{"compound": "Au5In8Sb2", "space_group": "Cm", "system": "neutral In-site vacancy (site 4 of 8), 45-atom cell", "method": "vdW-DF3-opt2", "remark": "doubtful", "average DOS within approximately ±0.4 eV of the Fermi level [states/eV per atom]": 0.351}
{"compound": "TaPt", "space_group": "P4/mmm", "system": "(110) face, 17.8 Å film", "method": "optB86b-vdW", "average DOS within approximately ±0.2 eV of the Fermi level [states/eV per atom]": 0.717}
{"compound": "Sn3Si4Ge7", "space_group": "Imm2", "method": "r²SCAN", "calculated widest gap in the density of states around E_F [eV]": 0.207, "calculated ε(lowest unoccupied) − ε(highest occupied) [eV]": 0.207}
{"compound": "AgHg2BS4", "space_group": "Pmn21", "system": "Tl at the Hg position, 1 in 8", "method": "HSE06", "calculated widest gap in the density of states around E_F [eV]": 0.553, "calculated ε(lowest unoccupied) − ε(highest occupied) [eV]": 0.171, "net magnetic moment of the simulation cell (spin only) [μB]": 1, "max. atomic spin moment m_s [μB]": 0.197}
{"compound": "Ga2Te5", "space_group": "I4/m", "method": "PBEsol", "length of lattice vector a [Å]": 7.876, "length of lattice vector c [Å]": 6.810, "expt.": "a = 7.913, c = 6.848 Å (X-ray diffraction)"}
{"compound": "Ga5Al3P3As5", "space_group": "P3m1", "system": "neutral Al on the P site (site 2 of 3), 48-atom cell", "method": "DD-r2SCANH", "remark": "doubtful: the moment doesn't fit the electron count, so bands are partly filled on this k-mesh", "calculated widest gap in the density of states around E_F [eV]": 0.561, "calculated ε(lowest unoccupied) − ε(highest occupied) [eV]": 0.000, "net magnetic moment of the simulation cell (spin only) [μB]": 1, "max. atomic spin moment m_s [μB]": 0.126}
{"compound": "TaMo3ReS10", "space_group": "Cm", "system": "sheet, 2 layers", "method": "rVV10", "remark": "doubtful", "E_vac − E_VBM [eV]": 5.23}
{"compound": "Rb2AgNbS4", "space_group": "Fddd", "system": "(010) surface, 16.9 Å film", "method": "PBEsol", "surface energy σ [J/m²]": 0.23}
{"compound": "FeSi2", "space_group": "P4/mmm", "system": "As at the Si position, 1 in 16", "method": "HSE06", "remark": "doubtful: the cells may be in different spin or electronic states, so their differences needn't come from the stated change", "substitution energy [eV]": 0.62}
{"compound": "Ca3PtGa3Sn2", "space_group": "P31m", "method": "r²SCAN", "average DOS within approximately ±0.4 eV of the Fermi level [states/eV per atom]": 0.355}
{"compound": "BaIr2Sn2", "space_group": "Cmme", "system": "Al at the Sn position (4-fold site), 1 in 12", "method": "r²SCAN", "average DOS within approximately ±0.4 eV of the Fermi level [states/eV per atom]": 0.527}
{"compound": "KPF6", "space_group": "R-3", "system": "(11-20) surface, 14.6 Å film", "method": "PBEsol+D3", "E_vac − E_VBM [eV]": 9.12}
{"compound": "ordered Sr0.8Ca0.2S", "space_group": "I4/mmm", "method": "PET-OMAD-S (machine-learned potential)", "incompressibility [GPa]": 53}
{"compound": "Pd3AuSn2Sb6", "space_group": "R-3", "system": "neutral Pd on the Sn site, 24-atom cell", "method": "PBEsol", "average DOS within approximately ±0.4 eV of the Fermi level [states/eV per atom]": 0.395}
{"compound": "Ag2CdSiS3Te", "space_group": "Cm", "system": "(010) face, 3.9 Å film", "method": "PBEsol", "electron affinity χ [eV]": 3.69}
{"compound": "Hf4Zn5GaAl6", "space_group": "Cm", "system": "close pair", "method": "r2SCAN+SOC", "remark": "doubtful: the average over energy may be far from the value at the Fermi level itself, and can even change the other way", "average DOS within approximately ±0.4 eV of the Fermi level [states/eV per atom]": 0.259}